{"compound": "Mg₂Y₄Ni₂CuAg", "space_group": "#38", "method": "DFT (PBEsol)", "ΔH_f [eV per atom]": -0.33}
{"compound": "In₃AlP₄", "space_group": "#156", "system": "(11-20) slab, thickness t = 6.1 Å", "method": "HSE06@PBE", "calculated bandgap [eV]": 1.87, "observed": "In3AlP4 (alloy, P63mc): band gap = 2.05 eV (nanostructure, 300 K, cathodoluminescence)"}
{"compound": "CoNiSi₂", "space_group": "#31", "method": "PET-OMAD-S (machine-learned potential)", "volume [A^3/atom]": 11.6}
{"compound": "ThSc3As4", "space_group": "Pm-3m", "system": "neutral As vacancy (next to 4 Sc and 2 Th), 32-atom cell, from the pure elements", "method": "DFT (r2SCAN)", "defect formation enthalpy ΔH_f [eV]": 3.72}
{"compound": "B₂NP", "space_group": "#160", "system": "(11-20) slab, thickness t = 4.3 Å", "method": "DFT (LDA)", "remark": "doubtful: it includes the strain energy of another functional's geometry", "γ_surf [J m-2]": 1.30}
{"compound": "ZnSiN2", "space_group": "R3m", "system": "S substituting for N (next to 1 Si), 1 in 14", "method": "PBE+D3(BJ)", "remark": "doubtful: it includes the strain energy of another functional's geometry", "substitutional energy [eV]": 1.95}
{"compound": "Ti2SiGe", "space_group": "P2/m", "method": "DFT (PBE)", "a-axis lattice constant [Å]": 2.875, "unit-cell edge length b [Å]": 3.791, "c [Å]": 5.759, "density [g/cm^3]": 5.288, "average nearest-neighbor distance ⟨d_NN⟩ [Å]": 2.622, "β (conventional cell) [°]": 100.5}
{"compound": "CsCl-type LaZn", "space_group": "#221", "system": "point defect In(Zn), substituted fraction x = 1/16", "method": "DFT (r2SCAN)", "a-axis lattice constant [Å]": 3.766, "average bond length at the dopant site (8 nearest neighbors) [Å]": 3.351, "relative variation of the volume per atom [%]": 1.031}
{"compound": "Sc₃In₂GaN₆", "space_group": "#12", "method": "DFT (PBEsol)", "Voigt–Reuss–Hill shear modulus [GPa]": 108.4, "VRH-averaged elastic modulus E [GPa]": 275.7, "highest zone-center phonon frequency of the computed cell [cm⁻¹]": 610.4, "enthalpy of mixing ΔH_mix from the R-3m end members ScInN₂ and ScGaN₂ [meV atom⁻¹]": 20.39, "ν_H": 0.272, "isotropic aggregate V_P [km/s]": 7.397}
{"compound": "HfZrCN", "space_group": "#160", "system": "point defect P(C), substituted fraction x = 1/7", "method": "DFT (r2SCAN)", "D(E) averaged from about 0.4 eV below to about 0.4 eV above E_F [states/eV per atom]": 0.234}
{"compound": "WSSe", "space_group": "#160", "system": "atomically thin sheet, 1 layer thick", "method": "DFT (PBE)", "remark": "doubtful: it includes the strain energy of another functional's geometry", "ΔH_f [eV per atom]": -0.69}
{"compound": "Hg₃STe₂", "space_group": "#156", "method": "DFT (PBEsol)", "volume [A^3/atom]": 31.6}
{"compound": "Si₂SnGeO₈", "space_group": "#35", "system": "point defect Vac(Si)× (site 1 of 2), pure-element reservoirs, 24-atom supercell", "method": "LAK", "remark": "doubtful: it includes the strain energy of another functional's geometry", "defect formation enthalpy ΔH_f [eV]": 14.14}
{"compound": "nickel hexathiohypodiphosphate (NiPS₃)", "system": "atomically thin sheet", "method": "DFT (PBE)", "remark": "not the ground state", "magnetization M [μB per atom]": 0.39}
{"compound": "Ga2AsSb", "space_group": "P3m1", "system": "Cd substituting for Ga (next to 3 As and 1 Sb), 1 in 18", "method": "DFT (PBE)", "a-axis lattice constant [Å]": 4.227, "c [Å]": 7.001, "average bond length at the dopant site (4 nearest neighbors) [Å]": 2.701, "relative variation of the volume per atom [%]": 0.757}
{"compound": "alumotantite (aluminum orthotantalate)", "system": "(010) slab, thickness t = 5.6 Å", "method": "DFT (PBEsol)", "E_vac − E_CBM [eV]": 3.14}
{"compound": "InAlNSb", "space_group": "R3m", "system": "Ge substituting for Sb, 1 in 7", "method": "DFT (r2SCAN)", "a-axis lattice constant [Å]": 3.873, "c [Å]": 19.55, "average bond length at the dopant site (4 nearest neighbors) [Å]": 2.474, "relative variation of the volume per atom [%]": -2.254}
{"compound": "Pb₂SSe", "space_group": "#166", "system": "(11-20) slab, thickness t = 8.5 Å", "method": "DFT (PBEsol)", "E_vac − E_CBM [eV]": 3.54}
{"compound": "NbZrCN", "space_group": "#123", "system": "point defect Cᵢ×, pure-element reservoirs, 32-atom supercell", "method": "optB88-vdW", "remark": "doubtful: it includes the strain energy of another functional's geometry", "defect formation enthalpy ΔH_f [eV]": 4.46}
{"compound": "Y₃ScHfZrO₁₀", "space_group": "#8", "method": "SevenNet-0 (machine-learned potential)", "volume [A^3/atom]": 15.4}
{"compound": "WAlN₂", "space_group": "#156", "method": "WC", "D(E) averaged from about 0.4 eV below to about 0.4 eV above E_F [states/eV per atom]": 0.553}
{"compound": "MgAg2", "system": "(001) film, about 10 Å thick ({0001} on the underlying hexagonal axes)", "method": "PBE+D3", "work function Φ [eV]": 4.15}
{"compound": "Zr₂Sn₂Se₅S₃", "system": "atomically thin sheet", "method": "LAK", "E_vac − E_CBM [eV]": 6.04}
{"compound": "GaLu3O6", "space_group": "R3", "method": "PBE+D3", "volume [A^3/atom]": 12.8}